Task: estimate the PBE result for Ba2TiWO6 (#123).
Answer: calculated band gap 0.0 eV

Task: estimate the SevenNet-l3i5 (machine-learned potential) result for Te2MoO9 (#65).
Answer: atomic volume 15 Å3/atom

Q: What does PW91 give for AlW3 (#225)?
A: The D(E_F) is 0.873 states/eV per atom.

Task: estimate the PBEsol result for MnS2 (manganese disulfide) (#227) (remark: doubtful: the average over energy may be far from the value at the Fermi level itself, and can even change the other way).
Answer: density of states N(E) averaged over approximately E_F ± 0.4 eV 0.407 states/eV per atom

Q: What does PBEsol give for TiRuO4 (#113) (+1% biaxial strain in the (100) plane)?
A: The density of states N(E) averaged over approximately E_F ± 0.4 eV is 0.506 states/eV per atom, the E_strained − E_unstrained is 1.441 meV/atom and the mean in-plane stress σ_∥ (positive = tensile) is 2.254 GPa.

Q: What does PBEsol give for TiF (titanium monofluoride) (#131) (at 10 GPa)?
A: The density of states N(E) averaged over approximately E_F ± 0.2 eV is 0.979 states/eV per atom and the mean Fermi speed is 2.673 10⁵ m/s.

Task: estimate the r2SCAN result for TiCoPt3Si10 (R3m).
Answer: calculated band gap 0.0 eV

Task: estimate the PBE result for chalcopyrite silver aluminum telluride (+2.25% biaxial strain in the (001) plane).
Answer: hole effective mass m_h* harmonically averaged over directions 0.246 m₀, E_strained − E_unstrained 4.302 meV/atom and mean in-plane stress σ_∥ (positive = tensile) 0.958 GPa

Task: estimate the MACE-MPA-0 (machine-learned potential) result for Sc2InGaN4 (#139) (+3% biaxial strain in the (001) plane, other dimensions held).
Answer: E_strained − E_unstrained 24.90 meV/atom and mean in-plane stress σ_∥ (positive = tensile) 10.63 GPa

Q: What does r2SCAN give for Sc2AlN3 (P-3m1) (remark: without LO-TO splitting)?
A: The highest phonon wavenumber at q = 0 (without LO–TO splitting) is 720 cm⁻¹.

Task: estimate the PBE+U result for LiCaMnF6 (#9).
Answer: atomic volume 13 Å3/atom

Q: What does PBE give for SrSm (#166) (on the lattice of CaSm)?
A: The mean nearest-neighbor separation is 3.826 Å and the mean Sr-site bond distance (CN = 12) is 3.858 Å.

Q: What does LDA give for ZrNi3 (#221)?
A: The E_f is -0.5 eV per atom.

As measured, ZnO (F-43m) has a band gap of 3.27 eV (zinc blende).
Task: estimate the GW (G0W0 from PBE) result for ZnO (zinc oxide) (#216).
Answer: calculated smallest direct gap 1.907 eV

Q: What does Tersoff (force field) give for Ge2Si3 (C2/m) (-1% biaxial strain in the (001) plane)?
A: The atomic volume is 21 Å3/atom.

Task: estimate the PBEsol result for Ta6PtAl (#115) (on the lattice of Mo6PtAl).
Answer: calculated band gap 0.0 eV

Experiment gives InGaP2 (partially ordered, R3m) an electron mass of 0.08 m_e (film, from linear shift of interface free-electron to acceptor line in GaAs/InGaP2 heterostructure, magneto-photoluminescence).
Q: What does PBEsol give for CuPt-type InGaP2 (+3% biaxial strain in the (0001) plane)?
A: The electron effective mass is 0.09 m₀.

Q: What does MACE-MPA-0 (machine-learned potential) give for Co2ZnAs (#225)?
A: The E_f is 0.0 eV per atom.

Q: What does MACE-MPA-0 (machine-learned potential) give for Cd3S2Te (#12) (+1.5% shear strain between [010] and [100])?
A: The E_strained − E_unstrained is 0.139 meV/atom and the shear component of the stress tensor is 0.273 GPa.

Q: What does r2SCAN give for Lu4Ti3O12 (#148)?
A: The hole effective mass m_h* harmonically averaged over directions is 0.968 m₀.

Task: estimate the bond-order (force field) result for Cd4Se3Te (#156) (+2.4% biaxial strain in the (0001) plane).
Answer: E_strained − E_unstrained 8.397 meV/atom and mean in-plane stress σ_∥ (positive = tensile) 1.887 GPa

In the lab, unstrained CoSi (P213) shows a highest zone-centre phonon of 420 cm⁻¹ (single crystal, infrared reflectivity).
Q: What does MACE-MPA-0 (machine-learned potential) give for B20 CoSi (P213) (-1% uniaxial strain along [001]) (remark: without LO-TO splitting)?
A: The highest phonon wavenumber at q = 0 (without LO–TO splitting) is 420 cm⁻¹.

Task: estimate the PET-OMAD-S (machine-learned potential) result for InGaSb2 (#156) (remark: without LO-TO splitting).
Answer: highest phonon wavenumber at q = 0 (without LO–TO splitting) 208 cm⁻¹

As measured, unstrained NaVO2 (C2/m) has an ordered moment of 0.98 μB (powder, for V).
Q: What does AM05 give for NaVO2 (#12) (on the lattice of NaCrO2)?
A: The density of states N(E) averaged over approximately E_F ± 0.4 eV is 0.661 states/eV per atom and the highest spin magnetic moment among all atomic sites is 1.549 μB.